r²SCAN+rVV10 predicts that Y3InO6 (#148) has an average volume per atom of 14.4 A^3/atom.

HSE06 predicts that Mg4CdS5 (#119) has an average volume per atom of 23.2 A^3/atom.

HSE06 gives LuMoO4 (#2) an average volume per atom of 13.1 A^3/atom.

r²SCAN+rVV10 gives HgCdPCl (Pmma) an average volume per atom of 27.4 A^3/atom.

r2SCAN predicts that VSeCl (I-4m2) has an average volume per atom of 21.9 A^3/atom.

r2SCAN predicts that Hf3C2N (#164) has an average volume per atom of 12.2 A^3/atom.

r2SCAN predicts that ScCu2 (#191) has an average volume per atom of 15.5 A^3/atom.

HSE06 gives InCrF6 (#148) an average volume per atom of 14.1 A^3/atom.

vdW-DF-cx predicts that EuGe2-type CaSi2 (P-3m1) has an average volume per atom of 21.0 A^3/atom. In the lab, it shows a volume of 22.25 Å³/atom (diffraction).

rev-vdW-DF2 gives ThRu2Si2 (#139) an average volume per atom of 17.2 A^3/atom.

PBEsol predicts that Sc5Nb2C7 (#65) has an average volume per atom of 12.9 A^3/atom.

r2SCAN predicts that BaPd4Ga6 (#187) has an average volume per atom of 17.9 A^3/atom.